{"compound": "MgZn₂WO₆", "space_group": "R3", "method": "r²SCAN", "Pugh's ratio B/G": 2.03, "longitudinal sound velocity [km/s]": 6.19, "transverse speed of sound [km/s]": 3.37, "average sound velocity [km/s]": 3.76, "θ_Debye [K]": 509, "κ_L,min [W/m·K]": 1.5}
{"compound": "antimony(III) sulfide", "space_group": "C2/m", "method": "GW (G0W0 from r²SCAN)", "theoretical direct gap E_g^dir [eV]": 1.94, "QP weight at the VBM": 0.74, "quasiparticle residue at the bottom of the conduction band": 0.78, "theoretical band gap in the presence of spin-orbit coupling [eV]": 1.87, "theoretical smallest same-k valence-to-conduction gap with SOC [eV]": 1.89, "measured": "Sb2S3 (Pnma): smallest direct gap 1.72 eV (single crystal, direct, optical absorption); Sb2S3 (orthorhombic stibnite, Pnma): band gap 1.7 eV (single crystal, optical absorption)"}
{"compound": "CuMn₂O₆", "space_group": "P3̄1m", "method": "r²SCAN+U", "3d-projected electron count per Cu site in the occupied bands": 9.0, "occupied Cu 3d band center relative to the Fermi level [eV]": -4.56, "3d-projected electron count per Mn site in the occupied bands": 4.8, "occupied Mn 3d band center relative to the Fermi level [eV]": -4.43, "2p-projected electron count per O site in the occupied bands": 4.8, "occupied O 2p band center relative to the Fermi level [eV]": -3.48}
{"compound": "C₄H₆O₇Sr", "space_group": "P2₁", "method": "r²SCAN+rVV10", "rigidity modulus [GPa]": 18.3, "Young's modulus (Y) [GPa]": 45.2, "negative ratio of transverse to axial strain": 0.23, "ρ [g cm⁻³]": 2.39, "bulk modulus −V(∂P/∂V) [GPa]": 27.5, "universal elastic anisotropy (A_U)": 1.1}
{"compound": "Hf₆CO", "space_group": "P3̄1c", "method": "r²SCAN", "K_0 [GPa]": 151}
{"compound": "Nb3VSe6", "space_group": "P6322", "method": "r²SCAN + spin-orbit coupling", "orbital moment per V atom (M ∥ c) [μ_B]": -0.019, "m_L(V) with spins along the a direction [μ_B]": -0.015}
{"compound": "AuScSnS₃", "space_group": "Cmcm", "method": "r²SCAN", "⟨q_Bader⟩(Au) [e]": 0.00, "⟨q_Bader⟩(Sc) [e]": 1.89, "⟨q_Bader⟩(Sn) [e]": 1.17, "⟨q_Bader⟩(S) [e]": -1.02}
{"compound": "Y2HfCo9", "space_group": "R-3m", "method": "r²SCAN + spin-orbit coupling", "MAE/V [MJ/m³]": 2.45, "magnetic anisotropy ΔE [meV per magnetic atom]": 0.29, "magnetic anisotropy field H_K [T]": 7.6, "hardness parameter κ": 2.15, "upper limit of the energy product [kJ/m³]": 132, "magnetization due to electron spin [T]": 0.81}